Computed values

Formula; Space group; Case; experiment; Theory; Volume [Å³ per atom]
yttrium aluminum oxide (Y3AlO6); Cm; -; -; PBE; 14.4
As2Mo2O; R-3m; -; -; PET-MAD-S 1.6 (machine-learned potential); 19.9
titanium vanadium nitride (Ti3V2N5); R-3m; uniaxial strain ∥ [0001]: +1%; -; PET-OMAD-S (machine-learned potential); 9.0
zirconium tantalum niobium nitride (ZrTa2Nb2N5); R3m; -; -; r2SCAN; 10.9
greenockite (cadmium(II) sulfide); -; (0001)-plane biaxial strain: +2.4%; unstrained CdS (P63mc): volume 25.12 Å³/atom (diffraction); Stillinger-Weber (force field); 25.7
cesium hexabromoselenate(IV) (Cs2SeBr6); Fm-3m; -; -; PET-OMAD-S (machine-learned potential); 33.8
lead zirconium tin oxide (Pb2ZrSnO6); R3m; (0001)-plane biaxial strain: +0.8%; -; MACE-MPA-0 (machine-learned potential); 15.0
scandium sesquitelluride (Sc2Te3); R-3m; -; Sc2Te3 (Fddd): volume 29.41 Å³/atom (298 K, diffraction); LDA; 27.4